{"compound": "Zr2AgAu", "space_group": "P4mm", "method": "r2SCAN meta-GGA", "volume [A^3/atom]": 19.9}
{"compound": "MnNiZn", "space_group": "Imm2", "method": "r2SCAN meta-GGA", "volume [A^3/atom]": 12.7}
{"compound": "Cd(N2H5)2(SO4)2", "space_group": "P-1", "method": "r2SCAN+rVV10", "volume [A^3/atom]": 8.9, "experimental value": "volume = 9.10 Å³/atom (120 K, diffraction)"}
{"compound": "Ag6InGa", "space_group": "P4/mmm", "method": "r2SCAN meta-GGA", "volume [A^3/atom]": 17.6}
{"compound": "Nb6FeRu", "space_group": "I4/mmm", "method": "r2SCAN meta-GGA", "volume [A^3/atom]": 16.7}
{"compound": "Cd₂Sb₃Br", "space_group": "C2/c", "method": "r2SCAN+rVV10", "volume [A^3/atom]": 32.1}
{"compound": "KAmHfZrO₆", "space_group": "Cm", "method": "r2SCAN meta-GGA", "volume [A^3/atom]": 14.1}
{"compound": "YAgMgTe₃", "space_group": "P2₁/m", "method": "r2SCAN+rVV10", "volume [A^3/atom]": 27.1}
{"compound": "La₅Mg₄Cu", "space_group": "P4/mmm", "method": "r2SCAN meta-GGA", "volume [A^3/atom]": 30.0}
{"compound": "BaIn₂Si₂", "space_group": "Cmcm", "method": "r2SCAN meta-GGA", "volume [A^3/atom]": 27.4}
{"compound": "Na3Er2BiS6", "space_group": "C2/m", "method": "r2SCAN meta-GGA", "volume [A^3/atom]": 22.7}
{"compound": "LiAcUO₅", "space_group": "C2/c", "method": "r2SCAN meta-GGA", "volume [A^3/atom]": 15.0}
{"compound": "Ta₂NbTe₆", "space_group": "C2/m", "method": "r2SCAN+rVV10", "volume [A^3/atom]": 26.8}
{"compound": "LaInSe2", "space_group": "R-3m", "method": "r2SCAN+rVV10", "volume [A^3/atom]": 31.2}
{"compound": "GdAg₂O₄", "space_group": "C2/c", "method": "r2SCAN meta-GGA", "volume [A^3/atom]": 12.9}
{"compound": "BaSr₃Ga", "space_group": "C2/m", "method": "r2SCAN meta-GGA", "volume [A^3/atom]": 46.1}
{"compound": "MgRh₄Zn₂Sn", "space_group": "R3̄m", "method": "r2SCAN meta-GGA", "volume [A^3/atom]": 14.4}
{"compound": "RbCdBr₂F", "space_group": "P2₁/m", "method": "r2SCAN+rVV10", "volume [A^3/atom]": 27.2}
{"compound": "Sr₂RhAg₂", "space_group": "C2/m", "method": "r2SCAN meta-GGA", "volume [A^3/atom]": 26.3}
{"compound": "Tl₂AgCrBr₆", "space_group": "P2₁/c", "method": "r2SCAN+U+rVV10", "volume [A^3/atom]": 28.4}
{"compound": "Ca₂Sc₂Ge₂O", "space_group": "I4/mmm", "method": "r2SCAN meta-GGA", "volume [A^3/atom]": 20.6}
{"compound": "Ag₄TeO₅", "space_group": "I4/m", "method": "r2SCAN meta-GGA", "volume [A^3/atom]": 13.8}
{"compound": "TbWO₄Br", "space_group": "P1̄", "method": "r2SCAN meta-GGA", "volume [A^3/atom]": 18.0}
{"compound": "Zr₂Ag₂GeSiAs₂", "space_group": "P4̄m2", "method": "r2SCAN meta-GGA", "volume [A^3/atom]": 18.2}